First-principles data

[hybrid DFT (HSE06)] Ba2IrNiO6 (Fm-3m, No. 225), +1% biaxial strain in the (001) plane (remark: doubtful: two programs disagree under PBEsol): magnetic moment = 0.5 μB/atom
[DFT (LDA)] TiWS2Te2 (P-6m2, No. 187), +2% uniaxial strain along [11-20]: magnetic moment = 0.0 μB/atom
[WC] Sc2MnAgC (P4/mmm, No. 123): magnetic moment = 0.0 μB/atom
[PBEsol+SOC] Cu2InSbO6 (R3, No. 146): magnetic moment = 0.2 μB/atom
[WC] Fe6SiGe2 (P-62m, No. 189): magnetic moment = 1.4 μB/atom
[TPSSh] NiV2O6 (C2/m, No. 12): magnetic moment = 0.2 μB/atom
[v2-sregTM] La2MnZnN (P4/mmm, No. 123): magnetic moment = 0.0 μB/atom
[revTPSS] A15 V3Au (Pm-3n), on the lattice of V3Ga: magnetic moment = 0.3 μB/atom
[r2SCAN+rVV10] VWS2Te2 (P3m1, No. 156): magnetic moment = 0.2 μB/atom
[DFT (LDA)] Cu3Ni (Pm-3m, No. 221), on the lattice of Cu3Al: magnetic moment = 0.0 μB/atom
[vdW-DF2] HfZrMoCo (P4mm, No. 99): magnetic moment = 0.1 μB/atom
[BEEF-vdW] K2RuO2F (P-3m1): magnetic moment = 0.2 μB/atom
[WC] Eu4SSe2Te (Cmmm, No. 65): magnetic moment = 3.5 μB/atom
[DFT (r2SCAN)] VMn2Al (Fm-3m) (remark: doubtful): magnetic moment = 1.0 μB/atom [lab value: saturation moment per atom = 0.455 μB (L2_1)]
[DFT (r2SCAN)] VHf2S2Se4 (C2, No. 5): magnetic moment = 0.1 μB/atom
[SOGGA] CoPd3 (P4/mmm, No. 123), +2% biaxial strain in the (001) plane: magnetic moment = 0.8 μB/atom [lab value: unstrained CoPd3 (alloy, Fm-3m): saturation moment per atom = 0.85 μB (magnetic induction)]
[r2SCAN+rVV10] CsCl-type MnRh, +1.6% biaxial strain in the (110) plane: magnetic moment = 2.1 μB/atom
[DFT (r2SCAN)] Sr2LaRuO6 (R-3, No. 148) (remark: not the ground state): magnetic moment = 0.3 μB/atom
[DFT (r2SCAN)] CuCrSe2 (R3m, No. 160), at 15 GPa: magnetic moment = 0.8 μB/atom
[MS1] W2VS5Te (Cm, No. 8): magnetic moment = 0.1 μB/atom
[DFT (r2SCAN)] NaRuF6 (R-3, No. 148), -1% biaxial strain in the (0001) plane: magnetic moment = 0.4 μB/atom
[DFT (LDA)] Ti4NbCo5 (P4/mmm, No. 123): magnetic moment = 0.0 μB/atom
[hybrid DFT (HSE06)] CoCu2SiSe4 (I-42m, No. 121) (remark: not the ground state): magnetic moment = 0.4 μB/atom
[DFT-PBEsol] MgMnCo2 (P4/mmm, No. 123), -2.25% biaxial strain in the (001) plane, other dimensions held: magnetic moment = 0.8 μB/atom
[hybrid DFT (HSE06)] MnCo2Ni2 (C2/m, No. 12): magnetic moment = 1.9 μB/atom
[vdW-DF2] PtNi3 (R-3m, No. 166): magnetic moment = 0.6 μB/atom [lab value: Ni0.75Pt0.25 (alloy): saturation moment per atom = 0.44 μB]
[r2SCAN+rVV10] CrC (Fm-3m): magnetic moment = 0.9 μB/atom
[HSE03] Rh2Ni3 (Immm, No. 71), -1.5% biaxial strain in the (100) plane: magnetic moment = 1.1 μB/atom
[DFT-PBEsol] MnSb2 (I4/mcm): magnetic moment = 0.9 μB/atom
[DFT (r2SCAN)] CaMn2Si2N (I4/mmm, No. 139) (remark: not the ground state): magnetic moment = 0.8 μB/atom
[MS1] NiY2GeO6 (R-3, No. 148): magnetic moment = 0.2 μB/atom
[DFT (LDA)] Co2AlSi (Fm-3m, No. 225), +1.6% biaxial strain in the (110) plane, other dimensions held: magnetic moment = 0.2 μB/atom